Computed values

Within r2SCAN, averaged at 300 K, P<sub>2</sub>SrZn<sub>2</sub> in P-3m1 is found to have an average effective mass of holes of 0.38 m_0.
O<sub>4</sub>Sr<sub>2</sub>Zr in Pbca was studied in r2SCAN, averaged at 300 K, where its average effective mass of holes equals 4.43 m_0.
Within a calculation of effective masses (r2SCAN on HSE06's structure, without spin-orbit coupling), Na3SbS4 in I-43m is found to have an average effective mass of holes of 1.61 m_0, a DOS effective mass of electrons m<sub>de</sub> of 1.029 m_0, an electron effective mass in the lightest direction of 0.941 m_0, a m*<sub>e</sub> along the heaviest axis of 0.941 m_0, a vertical energy gap from the conduction band edge to the next band up of 1.94 eV and a hole DOS mass of 3.097 m_0.
CaO<sub>4</sub>Sb<sub>2</sub> in C2/m was studied in r2SCAN+rVV10, averaged at 300 K, where its average effective mass of holes equals 1.41 m_0.
AsB<sub>2</sub>S in P-3m1 was studied in r2SCAN+rVV10, averaged at 300 K, where its average effective mass of holes equals 0.70 m_0.
monoclinic Ge<sub>2</sub>In<sub>2</sub>O<sub>7</sub> was studied in r2SCAN, averaged at 300 K, where its average effective mass of holes equals 3.24 m_0.
Within r2SCAN+rVV10, averaged at 300 K, BS in P-3m1 is found to have an average effective mass of holes of 0.62 m_0. Experiment gives BS (R-3m) a hole mass of 0.93 m_e (in the basal plane, 295 K, micro-ARPES).
Within r2SCAN+rVV10, averaged at 300 K, AuBrCsI<sub>2</sub> in I4/mmm is found to have an average effective mass of holes of 0.19 m_0.
Tl4CaO3 in R-3m was studied in a calculation of effective masses (r2SCAN on HSE06's structure, without spin-orbit coupling), where its average effective mass of holes equals 0.65 m_0, its DOS effective mass of electrons m<sub>de</sub> equals 1.31 m_0, its electron effective mass in the lightest direction equals 0.19 m_0, its m*<sub>e</sub> along the heaviest axis equals 40.09 m_0, its vertical energy gap from the conduction band edge to the next band up equals 0.95 eV and its hole DOS mass equals 2.83 m_0.
Within r2SCAN, averaged at 300 K, CdI in P-3m1 is found to have an average effective mass of holes of 0.67 m_0.
Within r2SCAN, averaged at 300 K, rhombohedral perovskite KNbO<sub>3</sub> is found to have an average effective mass of holes of 2.02 m_0.
AlGaOs in P4/nmm was studied in r2SCAN+rVV10, averaged at 300 K, where its average effective mass of holes equals 0.21 m_0.